| compound | symmetry | system | functional | remark | result | measured |
|---|---|---|---|---|---|---|
| rock salt ScP | Fm$\bar{3}$m, no. 225 | - | TM | - | formation energy -1.54 eV per atom | formation enthalpy -343 kJ/mol (298 K, Knudsen effusion at 1767-2209 K) |
| 1T-MnSe2 | P-3m1 | - | LDA (VWN) | - | magnetization M 0.93 μ_B/atom | MnSe2 (P-3m1): saturation moment per atom 1.3 μB (monolayer, film, approximate, MBE-grown on GaSe-seeded GaAs) |
| Ni$_{2}$CuAl | Fmmm, no. 69 | - | HISS | - | computed energy band gap 0.00 eV | - |
| Cu2Ni | Cmcm | - | AM05 | - | V/N 11.0 Å^3/atom | - |
| GeNb$_{3}$C$_{3}$Sn | Pmm2, no. 25 | (001)-plane biaxial strain: +1% | rVV10 | - | lowest optical-branch frequency at the BZ center (negative for an imaginary mode) 37.97 1/cm | - |
| AgInCl3Br | P1 | - | LDA | doubtful: it includes the strain energy of another functional's geometry | formation energy -0.92 eV per atom | - |
| ordered Sc$_{0.375}$In$_{0.375}$Ga$_{0.25}$N | P2/m, no. 10 | - | HSE06 | - | computed energy band gap 2.41 eV | - |
| orthorhombic AgAlO$_{2}$ | - | (001)-plane biaxial strain: -2.4% | r²SCAN | - | V/N 12.4 Å^3/atom | unstrained AgAlO2 (Pna21): volume 12.73 Å³/atom (diffraction) |
| Pt$_{3}$Zn | I4/mmm, no. 139 | with the lattice vectors of Ir$_{3}$Zn | HISS+SOC | - | computed energy band gap 0.00 eV | - |
| AlBAsSb | R3m | - | r2SCAN+rVV10 | - | V/N 21.1 Å^3/atom | - |
| CsCuCdTe$_{2}$ | Cmme, no. 67 | - | r²SCAN | - | ε(0) 10.1 | - |
| ordered W$_{0.8}$Mo$_{0.2}$ | Fmmm, no. 69 | [010] axis strained uniaxially by +2.4% | PET-OMAD-S (machine-learned potential) | without LO-TO splitting | highest-frequency Γ mode without LO–TO splitting 230 1/cm | - |
| CaMg3 | Fm-3m | - | PET-OMAD-S (machine-learned potential) | - | longitudinal wave speed c$_{L}$ in a polycrystal 5.243 km s⁻¹; transverse acoustic velocity v$_{T}$ in polycrystalline form 2.900 km s⁻¹; elastic-constant Debye temperature T$_{D}$ 327.7 K | - |
| ZrNbS$_{3}$Te | P3m1, no. 156 | - | rVV10 | - | density of states within about 0.2 eV of the Fermi energy 0.626 states/eV per atom; G$_{Hill}$ 16.76 GPa; Young's modulus (Voigt–Reuss–Hill average) 43.57 GPa; elastic modulus C$_{11}$ 93.93 GPa; elastic modulus C$_{12}$ 25.39 GPa; elastic modulus C$_{13}$ 16.10 GPa | - |
| HgTe | F-43m | +2.4% biaxial strain in the (001) plane | PBEsol | without LO-TO splitting | highest-frequency Γ mode without LO–TO splitting 107 1/cm | HgTe (zinc blende, F-43m): highest zone-centre phonon 116 cm⁻¹ (film, 1.5 K, resonant Raman scattering) |
| ZrAuAl2 | P4/mmm | - | r²SCAN | - | ρ$_{ab}$ (phonon-limited, 300 K) 16.25 μΩ cm; phonon-limited resistivity along the c axis at 300 K 14.13 μΩ cm; electron-phonon coupling strength λ 0.351; electron mean free path λ (300 K) 9.429 nm | - |
| MgCuAl | Imma | at 20 GPa | r²SCAN | - | a-axis lattice constant 4.854 Å; b lattice parameter 4.931 Å; c-axis lattice parameter 6.664 Å; ρ 4.782 g/cm^3; mean distance to the closest neighbouring atom 2.516 Å; shortest Al–neighbor distance in the first coordination shell 2.402 Å | - |
| CoNi$_{2}$IrAl$_{4}$ | Pmmm, no. 47 | - | PBEsol | without LO-TO splitting | highest-frequency Γ mode without LO–TO splitting 438 1/cm | - |
| Pt6CuSb | Fm-3m | - | optB88-vdW | doubtful: the average over energy may be far from the value at the Fermi level itself, and can even change the other way | density of states within about 0.2 eV of the Fermi energy 0.741 states/eV per atom | - |
| LaInSe2 | P21 | - | r²SCAN | - | ρ 6.214 g/cm^3; mean distance to the closest neighbouring atom 2.865 Å; a-axis lattice constant 4.130 Å; b lattice parameter 7.246 Å; c-axis lattice parameter 7.636 Å; β (conventional cell) 105.7 degrees | - |
| Ag2LaInSi | I4mm | - | PET-OMat-S (machine-learned potential) | - | formation energy -0.37 eV per atom | - |
| Pd$_{8}$Zn | I4/mmm, no. 139 | - | optPBE-vdW | - | formation energy -0.16 eV per atom | - |
| Ca$_{2}$MgSe$_{3}$ | P$\bar{3}$m1, no. 164 | with the lattice vectors of Ca$_{2}$MgS$_{3}$ | evGW0@r2SCAN | - | computed energy band gap 3.60 eV | - |
| Zr$_{3}$Ti$_{3}$Ge$_{2}$Si | P$\bar{6}$2m, no. 189 | - | PET-OMat-S (machine-learned potential) | - | G$_{Hill}$ 68.50 GPa; Young's modulus (Voigt–Reuss–Hill average) 173.9 GPa; elastic modulus C$_{11}$ 209.6 GPa; elastic modulus C$_{12}$ 85.14 GPa; elastic modulus C$_{13}$ 91.56 GPa; elastic modulus C$_{33}$ 177.6 GPa | - |